Simulation summary

r2SCAN predicts that Y6As5 (1 0 -1) in C2/m has a work function of 3.37 eV. r2SCAN predicts that ScHfSb (0 0 1) in I4/mmm has a work function of 2.84 eV. r2SCAN+rVV10 gives chalcopyrite-type ZnSnP2 (temperature: 300, grain: 1) a lattice thermal conductivity along c at 300 K by the Boltzmann equation in r2SCAN of 41.21 W/(m K). As measured, it has a thermal conductivity of 4.2 W/(m K) (polycrystal, 300 K, flash thermal diffusivity). r2SCAN+rVV10 gives Hg2GeSiSb4 in I-4 a density of 6.74 g/cm³, an energy above competing phases of 113 meV/atom, a cohesive energy of 2.56 eV/atom and a states at Fermi level of 0.01 per eV per atom. r2SCAN gives Ba4Bi2O in I4mm a net moment of 0.00 μB/atom. r2SCAN gives CsCl-type ZrRu a net moment of 0.00 μB/atom. r2SCAN predicts that Zn3GaAlO6 (11-20) in R3m has an ionization energy of 6.08 eV. r2SCAN gives Heusler Ni2MnAl a net moment of 1.20 μB/atom.